Simulation summary

Within GW (G0W0@r2SCAN), 3R-GaSe (applied [112̄0]–[11̄00] shear of +4.5%) is found to have a calculated minimum direct band gap of 2.259 eV. As measured, unstrained GaSe (R3m) has a band gap of 2.0 eV.

Within HSE06, LaYO₄ (space group Cm, No. 8) is found to have a calculated minimum direct band gap of 5.758 eV.